Computed values

hafnium tungsten titanium oxide HfWTi2O8 in Cmmm, orthorhombic by optB88-vdW (remark: doubtful: it includes the strain energy of another functional's geometry) -> energy of formation -3.2 eV/atom
lanthanum scandium nickel oxide LaScNiO4 in I4mm, tetragonal, pressure: 6 GPa by GGA-PBEsol -> theoretical band gap 0.0 eV
YPt2InP in P4/nmm, at 15 GPa by LAK -> density of states within about 0.2 eV of the Fermi level 0.441 states/eV per atom
intermetallic Li2AuGa in F-43m, cubic, pressure: 15 GPa by DFT-LDA -> density of states within about 0.2 eV of the Fermi level 0.254 states/eV per atom, mean Fermi velocity 11.41 10⁵ m/s
As2 Ga1 In2 P1 in Cm, monoclinic by r2SCAN+D4 -> energy of formation -0.4 eV/atom
Zr2CN in P4/mmm, -3% uniaxial strain along [001] by r²SCAN -> volume 12 Å³/atom
iridium by RPBE -> volume 15 Å³/atom; vs experimental value: volume = 14.15 Å³/atom (diffraction)
CdMnS2 in P3m1 by SevenNet-0 (machine-learned potential) (remark: not the ground state; without LO-TO splitting) -> top optical phonon 277 cm-1
intermetallic ScNi5 in P6/mmm, hexagonal by GGA-PBEsol -> net moment 0.2 μB/atom
vacancy-ordered double perovskite cesium hexachlorostannate in Fm-3m, cubic by DFT-LDA -> volume 27 Å³/atom; vs experimental value: volume = 30.97 Å³/atom (diffraction)
layered cesium antimony iodide, +2.4% biaxial strain parallel to (0001), zero out-of-plane strain by HSE06@PBE -> theoretical band gap 2.1 eV; vs experimental value: unstrained Cs3Sb2I9 (layered perovskite, P-3m1): band gap = 2.05 eV
SrZrO3 in Pnma, -1.5% uniaxial strain along [010] by PET-OMat-S+D3(BJ) (machine-learned potential) -> energy relative to the unstrained cell 2.253 meV/atom, uniaxial stress, positive in tension -3.522 GPa
NbTi3O8 in C2/m, +1.2% biaxial strain in the (100) plane by GGA-PBEsol -> energy relative to the unstrained cell 2.732 meV/atom, mean in-plane stress, positive in tension 3.610 GPa
ZrWC in Ima2 by PET-OMAD-S (machine-learned potential) -> energy of formation 0.0 eV/atom
intermetallic CoNi2Cu2 in R-3m, rhombohedral, (10-10) biaxial strain, ε = -0.5% by GGA-PBEsol -> net moment 0.5 μB/atom
magnesium sulfide in R3m, rhombohedral by RPBE+U -> theoretical band gap 3.6 eV
Cd4S3Se in P3m1 by GGA-PBEsol -> theoretical band gap 0.6 eV
sphalerite (zinc sulfide), (001) biaxial strain, ε = -0.5% by Stillinger-Weber (force field) (remark: without LO-TO splitting) -> top optical phonon 475 cm-1; vs experimental value: unstrained ZnS (F-43m): highest zone-centre phonon = 277.5 cm⁻¹ (16 K, Raman scattering)
ordered W0.8Mo0.2 in R-3m, rhombohedral, (0001) biaxial strain, ε = +2% by PET-OMAD-S (machine-learned potential) -> volume 16 Å³/atom
Cd3 S2 Se1 in P3m1, trigonal, (0001) biaxial strain, ε = +0.75% by GGA-PBE -> volume 27 Å³/atom
CoNi3B2 in Fmm2 by GGA-PBE -> energy of formation -0.3 eV/atom
rhenium iron nitride ReFe3N in Pm-3m, cubic by MACE-MPA-0 (machine-learned potential) -> volume 11 Å³/atom
ilmenite-type zinc metagermanate by GGA-PBE -> volume 10 Å³/atom
B1 N6 Sc4 Y1 in P3m1, trigonal by GGA-PBEsol -> density 3.756 g/cm³, mean distance to the nearest neighbour 1.979 Å, lattice constant a 3.601 Å, lattice constant c 14.31 Å, mean distance from the Sc site to its 4 nearest neighbours 2.095 Å
open-framework silicon (Si24), (001) biaxial strain, ε = -2.25% by GW (G0W0 from PBE) -> theoretical band gap 0.9 eV; vs experimental value: unstrained Si (Si24, orthorhombic, Cmcm): band gap = 1.3 eV (direct, approximate value)
tetragonal strontium titanate, (001) biaxial strain, ε = -3% by GGA-PBE -> lattice constant a 5.397 Å, lattice constant c 8.094 Å, density 5.169 g/cm³, mean distance to the nearest neighbour 2.081 Å, shortest distance from Sr to its first shell of neighbours 2.588 Å, longest distance from Sr to its first shell of neighbours 2.991 Å; vs experimental value: unstrained SrTiO3 (I4/mcm): a = 5.511, c = 7.796 Å (diffraction); unstrained SrTiO3 (perovskite, Pm-3m): density = 5.12 g/cm³ (from unit-cell volume)
iron disulfide in Pnnm, orthorhombic, in the unit cell of FeSe2 by r²SCAN -> elastic Debye temperature 539.1 K; vs experimental value: unstrained FeS2 (Pa-3): Debye temperature = 637 K (calorimetric, from liquid-helium-range heat capacity)
InGaAlSb3 in Cm by GGA-PBEsol -> mean distance from the Sb site to its 4 nearest neighbours 2.714 Å
intermetallic LiPt in P213, cubic by LAK -> density of states within about 0.2 eV of the Fermi level 0.542 states/eV per atom
tantalum molybdenum nitride TaMoN2 in Pmm2, orthorhombic by PET-MAD-S 1.6 (machine-learned potential) -> volume 10 Å³/atom
ordered HgS0.5Te0.5 in P3m1, trigonal, (0001) biaxial strain, ε = +2% by PET-MAD-S 1.6 (machine-learned potential) -> energy relative to the unstrained cell 5.223 meV/atom, mean in-plane stress, positive in tension 1.330 GPa
molybdenum zirconium selenide MoZrSe4 in P-6m2, hexagonal by DFT-LDA -> volume 21 Å³/atom